Calculated properties

CHGNet 0.3.0 (machine-learned potential) gives ferrous selenide (P6₃/mmc, no. 194) (+1.5% uniaxial strain along [1-100]) an average volume per atom of 16.0 Å3/atom. In experiments on unstrained FeSe (P63/mmc), the volume is 17.02 Å³/atom (diffraction).
DFT-PBE predicts that WMo7N8 (P2/m) (+1% uniaxial strain along [100]) has a longest center-to-vertex distance in the N coordination polyhedron of 2.228 Å and a mean strain normal to the load axis of -0.228 %.
vdW-DF gives CaB₂I₈ (P3̄m1, no. 164) a hole conductivity effective mass (directional harmonic mean) of 1.157 m_e.
DFT-PBEsol gives Ga7AlP8 (P-4m2) a minimum optical phonon frequency ω_min at the Γ point (imaginary modes negative) of 54.64 cm-1 and an average high-frequency dielectric constant of 10.33.
r2SCAN+D3(BJ) predicts that BaLi₂S₂ (P3̄m1, no. 164) has an electron band mass of 0.65 m_e.
PBE0@PBE predicts that BaPbZr2O6 (P4/mmm) has a calculated minimum direct band gap of 5.636 eV.
DFT-PBE predicts that lead scandium niobate (P4/mmm, no. 123) (remark: doubtful) has an electron band mass of 0.45 m_e.
DFT-PBEsol gives PdCuSn₂ (P3m1, no. 156) an average volume per atom of 19.0 Å3/atom.
hybrid DFT (HSE06) predicts that a nanosheet of BiSb₃Te₆ (+1.5% biaxial strain in its plane) has an IP of 5.38 eV.
r2SCAN+D3(BJ) gives MgZn₃S₄ (P3m1, no. 156) (+1.5% biaxial strain in the (0001) plane) an average volume per atom of 20.4 Å3/atom.
DFT-PBE gives B20 cobalt monosilicide (P2₁3, no. 198) (remark: without LO-TO splitting) a highest-frequency Γ mode without LO–TO splitting of 424 cm-1. Measurements on it find a highest zone-centre phonon of 423.4 cm⁻¹ (B20 cubic, single crystal, 40 K, inelastic neutron scattering).
DFT-PBE gives Pt₄Ge₃Si₃ (P6̄m2, no. 187) (+1% uniaxial strain along [11-20]) an average volume per atom of 17.3 Å3/atom.
DFT-PBE predicts that M'-type yttrium tantalate (+2% biaxial strain in the (010) plane) (remark: doubtful: the result may have an error that comes from the set-up or the analysis) has an electron band mass of 1.81 m_e.
DFT (LDA) gives lithium fluoride an electron band mass of 0.98 m_e.
DFT-PBEsol predicts that zinc-blende ZnS has a Voigt–Reuss–Hill shear modulus of 34.95 GPa, a Young's modulus (Voigt–Reuss–Hill average) of 91.35 GPa, an elastic stiffness coefficient c11 of 107.0 GPa, an elastic stiffness coefficient c12 of 64.69 GPa and an elastic stiffness coefficient c44 of 48.97 GPa. In the lab, it shows a shear modulus of 31.5 GPa (sphalerite, 298 K, isotropic average), a Young's modulus of 74.5 GPa (Cleartran), a C11 of 107.9 GPa (cubic, single crystal, 298 K), a C12 of 64.8 GPa (cubic (-43m), single crystal) and a C44 of 46.1 GPa (cubic, 293 K).
PET-OMat-S (machine-learned potential) predicts that TaNbP₂ (P6̄, no. 174) has an elastic stiffness coefficient c44 of 65.51 GPa.